crystal; symmetry; case; functional; remark; result; measured
rocksalt lead selenide; -; chlorine-on-selenium substitution, 1 of 16 replaced; r2SCAN; -; substitution energy -0.14 eV; -
AgAu5; -; (100) film, thickness ≈ 14 Å, indexed as {111} in the underlying cubic cell, Pt substituted for the outermost Au; PBE; -; work function 5.77 eV; -
CuAlO2; Pna21; (100) surface, 5.2 Å film; PBEsol+U; -; ionization energy 5.12 eV; -
orthorhombic antimony telluride; Pnma; sheet, 2 ML; LDA; -; computed smallest direct gap 0.600 eV; -
monoclinic GeN2OSi; Cc; -; LDA; doubtful: it includes the strain energy of another functional's geometry; energy of formation -1.34 eV/atom; -
orthorhombic Al2AsInP2; Imm2; -; PBEsol; -; "shear modulus (Hill average) 38.56 GPa; Young's modulus (Hill average) 98.80 GPa"; -
3C-silicon carbide(110) surface; -; H-passivated thin film, t = 6.2 Å; HSE06@PBE; -; ionization energy 5.80 eV; -
fluorite-type Al2Cu; Fm-3m; -; PBEsol; -; lattice constant a 5.720 Å; -
monoclinic Cl2N2SnZr; C2/m; -; PET-OMat-S+D3(BJ) (machine-learned potential); -; lowest optical phonon at the zone centre (negative if imaginary) 52.34 cm⁻¹; -
monoclinic GeNi2Si(001) surface; P21/m; t_film = 5.7 Å; PBEsol; -; work function 4.38 eV; -
hcp cadmium(0001) surface; -; t_film = 13.2 Å; LDA; doubtful: the k-mesh, or the interpolation on it, may be too coarse; density of states within about 0.2 eV of the Fermi level 0.188 states/eV per atom; -
hexagonal niobium disulfide; P63/mmc; -; PBE+D3(BJ); -; "lattice constant a 3.299 Å; lattice constant c 11.52 Å; density 4.802 g/cm³; mean distance to the nearest neighbour 2.464 Å; mean spacing of the layers 5.760 Å"; a = 3.33, c = 11.95 Å (X-ray diffraction), density 4.41 g/cm³ (hexagonal)